First-principles data

DFT-PBEsol run on orthorhombic LaAlO3 (space group Imma), Ge substitutional on Al, 1 of 8 replaced finished: calculated largest gap near EF = 3.663 eV, calculated gap between the highest occupied and lowest unoccupied levels = 0.000 eV; vs measured: undoped LaAlO3 (perovskite, R-3c): band gap = 5.6 eV
HSE06@PBE run on triclinic ordered BeZn0.5Cd1.5Te3 (space group P1) finished: calculated largest gap near EF = 2.265 eV, calculated gap between the highest occupied and lowest unoccupied levels = 2.265 eV
DFT-PBEsol run on monoclinic ordered MgSn0.5Si0.5N2 (space group C2) finished: calculated largest gap near EF = 2.170 eV, calculated gap between the highest occupied and lowest unoccupied levels = 2.170 eV
DFT-PBE run on InGaN2 (space group R-3m) finished: calculated largest gap near EF = 0.455 eV, calculated gap between the highest occupied and lowest unoccupied levels = 0.455 eV; vs measured: In0.5Ga0.5N (alloy, wurtzite, P63mc): band gap = 1.75 eV (film, 295 K, optical absorption)
optB88-vdW run on rhombohedral graphite (C) (space group R-3m), substitutional B dopant, 3.12% B-doped finished: calculated largest gap near EF = 0.252 eV, calculated gap between the highest occupied and lowest unoccupied levels = 0.000 eV; vs measured: undoped C (phase not stated): band gap = 5.5 eV (indirect)
PBE+D3(BJ) run on cubic AlAs, Zn substitutional on Al, 3.7% Zn-doped finished: calculated largest gap near EF = 1.510 eV, calculated gap between the highest occupied and lowest unoccupied levels = 0.000 eV; vs measured: undoped AlAs (F-43m): band gap = 2.2 eV (0 K)
hybrid DFT (HSE06) run on monoclinic Cd6S3Se2Te (space group Cm), neutral S vacancy (site 1 of 3), supercell of 36 atoms finished: calculated largest gap near EF = 1.937 eV, calculated gap between the highest occupied and lowest unoccupied levels = 1.937 eV
hybrid DFT (HSE06) run on hexagonal InGa2P3 (space group P6_3mc), neutral In vacancy, supercell of 36 atoms (remark: doubtful: the moment doesn't fit the electron count, so bands are partly filled on this k-mesh) finished: calculated largest gap near EF = 0.428 eV, calculated gap between the highest occupied and lowest unoccupied levels = 0.000 eV, net spin magnetization integrated over the cell = 2 μB, largest single-site spin moment (m_max) = 0.354 μB
PBE0@PBE run on B1 ZnO finished: calculated largest gap near EF = 3.195 eV, calculated gap between the highest occupied and lowest unoccupied levels = 3.195 eV; vs measured: ZnO (P63mc): band gap = 3.44 eV (0 K)
B3LYP run on CdCr2Se4 (space group I41/amd), As substituting for Se, 1 in 16 (remark: doubtful: the step to a band edge, which was taken from another method's bands, may not hold here) finished: calculated largest gap near EF = 0.627 eV, calculated gap between the highest occupied and lowest unoccupied levels = 0.000 eV; vs measured: undoped CdCr2Se4 (spinel, Fd-3m): optical gap = 1.35 eV (190 K, optical absorption edge)
HSE06@PBE run on orthorhombic ordered Al0.5Ga0.5P0.5As0.5 (space group Pmm2) finished: calculated largest gap near EF = 1.876 eV, calculated gap between the highest occupied and lowest unoccupied levels = 1.876 eV
DFT-PBEsol run on monoclinic ordered Ga0.8Al0.2P0.8As0.2 (space group Cm), Zn substitutional on Ga (site 1 of 4), 1 of 12 replaced finished: calculated largest gap near EF = 1.104 eV, calculated gap between the highest occupied and lowest unoccupied levels = 0.000 eV
PBE0@PBE run on monoclinic ordered Mg0.5Cd0.25Zn0.25O (space group Pm), +0.8% biaxial strain in the (001) plane, indexed on the ordered cell finished: calculated largest gap near EF = 3.494 eV, calculated gap between the highest occupied and lowest unoccupied levels = 3.494 eV
hybrid DFT (HSE06) run on BP (space group Imm2), neutral P vacancy, under -1.2% of biaxial strain in the (110) plane, 32-atom cell finished: calculated largest gap near EF = 1.132 eV, calculated gap between the highest occupied and lowest unoccupied levels = 0.000 eV, net spin magnetization integrated over the cell = 1 μB, largest single-site spin moment (m_max) = 0.192 μB; vs measured: undoped BP (adamantine, F-43m): band gap = 2.0 eV (300 K)
PBE0 run on Pb2SeTe (space group P1), neutral Te-on-Pb antisite (site 5 of 6), 24-atom cell (remark: doubtful) finished: calculated largest gap near EF = 0.931 eV, calculated gap between the highest occupied and lowest unoccupied levels = 0.931 eV; vs measured: undoped PbSe0.5Te0.5 (alloy, Fm-3m): band gap = 0.3 eV (300 K, optical gap)
DFT (LDA) run on GeBiScTe4, sheet finished: calculated largest gap near EF = 0.878 eV, calculated gap between the highest occupied and lowest unoccupied levels = 0.878 eV
DFT (r2SCAN) run on hexagonal ZnSe, Sb substitutional on Zn, 1 of 18 replaced finished: calculated largest gap near EF = 1.065 eV, calculated gap between the highest occupied and lowest unoccupied levels = 0.000 eV; vs measured: undoped ZnSe (wurtzite, P63mc): band gap = 2.8 eV (300 K, direct)
WC run on γ-Si3N4, C substitutional on N, 3.12% C-doped finished: calculated largest gap near EF = 2.454 eV, calculated gap between the highest occupied and lowest unoccupied levels = 0.000 eV; vs measured: undoped Si3N4 (cubic spinel, Fd-3m): band gap = 4.8 eV (powder, soft X-ray absorption and emission spectroscopy)
DFT (r2SCAN) run on orthorhombic Cd2SnO4 finished: calculated largest gap near EF = 1.072 eV, calculated gap between the highest occupied and lowest unoccupied levels = 1.072 eV
HSE06@PBE run on vacancy-ordered double perovskite Cs2SnCl6 (space group Fm-3m) finished: calculated largest gap near EF = 4.053 eV, calculated gap between the highest occupied and lowest unoccupied levels = 4.053 eV; vs measured: band gap = 3.9 eV (vacancy-ordered double perovskite)
DFT-PBE run on ZB GaAs, neutral Ga vacancy, supercell of 32 atoms (remark: doubtful: the moment doesn't fit the electron count, so bands are partly filled on this k-mesh) finished: calculated largest gap near EF = 0.393 eV, calculated gap between the highest occupied and lowest unoccupied levels = 0.000 eV; vs measured: undoped GaAs (cubic, F-43m): band gap = 1.35 eV
DFT-PBEsol run on monoclinic In2GaAl3N6 (space group Cm), Zr substitutional on In (site 1 of 2), 1 of 6 replaced finished: calculated largest gap near EF = 1.674 eV, calculated gap between the highest occupied and lowest unoccupied levels = 0.000 eV
HSE06+D3(BJ)-ATM run on monoclinic In2GeSiO7 (space group Cm), Sn substitutional on Ge, 1 of 4 replaced finished: calculated largest gap near EF = 4.106 eV, calculated gap between the highest occupied and lowest unoccupied levels = 4.106 eV
hybrid DFT (HSE06) run on trigonal Sc5InN6 (space group P-3m1), neutral Sc vacancy (site 1 of 3), supercell of 36 atoms finished: calculated largest gap near EF = 1.618 eV, calculated gap between the highest occupied and lowest unoccupied levels = 0.000 eV
B3LYP run on magnesiochromite (MgCr2O4), Mn substitutional on Cr, 25% Mn-doped (remark: not the ground state) finished: calculated largest gap near EF = 2.408 eV, calculated gap between the highest occupied and lowest unoccupied levels = 2.408 eV, net spin magnetization integrated over the cell = 13 μB, largest single-site spin moment (m_max) = 3.718 μB; vs measured: MgCr2O4 (Fd-3m): band gap = 3.47 eV (nanostructure, UV-vis absorbance)
DFT (LDA) run on MgSn2O4 (space group Imma), neutral O vacancy (3-fold site), 28-atom cell finished: calculated largest gap near EF = 0.602 eV, calculated gap between the highest occupied and lowest unoccupied levels = 0.602 eV
PBE0@PBE run on GaAlN2 (space group Cm), neutral Ga-on-Al antisite (site 2 of 3), 36-atom cell finished: calculated largest gap near EF = 4.870 eV, calculated gap between the highest occupied and lowest unoccupied levels = 4.870 eV
HSE06@PBE run on MgCdTe2 (space group R3m), neutral Mg-on-Cd antisite, 28-atom cell finished: calculated largest gap near EF = 2.150 eV, calculated gap between the highest occupied and lowest unoccupied levels = 2.150 eV
hybrid DFT (HSE06) run on monoclinic Na2LiRh3O6 (space group C2/m), P substitutional on O (site 2 of 2), 1 of 18 replaced finished: calculated largest gap near EF = 1.496 eV, calculated gap between the highest occupied and lowest unoccupied levels = 1.039 eV, net spin magnetization integrated over the cell = 1 μB, largest single-site spin moment (m_max) = 0.153 μB
HSE06@PBE run on zircon-type LuPO4 (space group I41/amd), neutral P-on-Lu antisite, 36-atom cell finished: calculated largest gap near EF = 6.158 eV, calculated gap between the highest occupied and lowest unoccupied levels = 6.158 eV; vs measured: undoped LuPO4 (I41/amd): band gap = 8.27 eV (approximate value)
vdW-DF-cx run on Ag3VO4 (space group P-1), N substituting for O (3-fold site), 1 in 16 finished: calculated largest gap near EF = 0.858 eV, calculated gap between the highest occupied and lowest unoccupied levels = 0.000 eV
DFT-PBEsol run on perovskite KMgF3 (space group Pm-3m), neutral F vacancy, 35-atom cell finished: calculated largest gap near EF = 5.147 eV, calculated gap between the highest occupied and lowest unoccupied levels = 0.915 eV